Crystal & Space group & System & expt. & Functional & Remark & Result \\
\hline
HfSSe & P3m1 & - & - & optB88-vdW & - & volume 24.0 Å³ per atom \\
monoclinic VW$_{3}$Ge$_{2}$Si$_{6}$ & Cm & +1% biaxial strain in the (100) plane & - & DFT (PBE) & - & density of states within about 0.4 eV of the Fermi level 0.264 states/eV per atom \\
Bi2P2Te3 & R-3m & - & - & DFT (PBEsol) & - & density 7.589 g/cm³; mean distance to the nearest neighbour 2.876 Å; lattice constant a 4.098 Å; lattice constant c 38.94 Å; mean distance from the Te site to its first shell of neighbours 2.827 Å \\
HfZrSe4 & - & sheet, +2% biaxial strain in its plane & - & DFT (PBE) & without LO-TO splitting & highest zone-center phonon frequency 228 cm⁻¹ \\
rhombohedral KBiO$_{2}$ & R-3m & - & - & HSE06@PBE & - & calculated band gap 1.86 eV \\
hexagonal ordered Si$_{0.5}$Ge$_{0.5}$ & P6$_{3}$/mmc & at 4 GPa & - & PET-OMat-S (machine-learned potential) & - & volume 17.3 Å³ per atom \\
SmPd2Ga2 intermetallic & No. 139 & (110)-plane biaxial strain: +2%, cell clamped out of plane & - & LDA (VWN) & - & net magnetic moment 1.20 μB per atom \\
B4N3P & P-6m2 & - & - & r²SCAN+D3(BJ) & - & volume 10.7 Å³ per atom \\
SiC & Pm & on the lattice of GeC & - & DFT (PBE) & - & density of states within about 0.2 eV of the Fermi level 0.240 states/eV per atom \\
rhombohedral Mg$_{7}$SeTe$_{6}$ & R-3m & -1.2% biaxial strain in the (0001) plane & - & DFT (PBE) & - & strain normal to the (0001) plane 0.740 % \\
trigonal NaAgCl$_{2}$ & P3m1 & - & - & rSCAN & - & mean electron effective mass 0.42 electron masses \\
cubic LiCrRu$_{2}$ & Fm-3m & +1% biaxial strain in the (001) plane & - & r2SCAN meta-GGA & - & volume 12.3 Å³ per atom \\
monoclinic InCu$_{7}$O$_{4}$ & P2/m & - & - & DFT (PBE) & - & shortest distance from Cu to its first shell of neighbours 1.858 Å; longest distance from Cu to its first shell of neighbours 1.891 Å \\
rock-salt SnTe & Fm-3m & - & volume = 31.11 Å³/atom (diffraction) & DFT-LDA & - & volume 30.8 Å³ per atom \\
orthorhombic ordered W$_{0.5}$Mo$_{0.5}$Si$_{2}$ & Cmme & - & - & optB88-vdW & - & density of states within about 0.4 eV of the Fermi level 0.127 states/eV per atom \\
orthorhombic Pb$_{3}$Si$_{5}$ & Pmm2 & +1% uniaxial strain along [100] & - & MACE-MPA-0 (machine-learned potential) & - & energy relative to the unstrained cell 0.340 meV/atom; uniaxial stress, positive in tension 0.401 GPa \\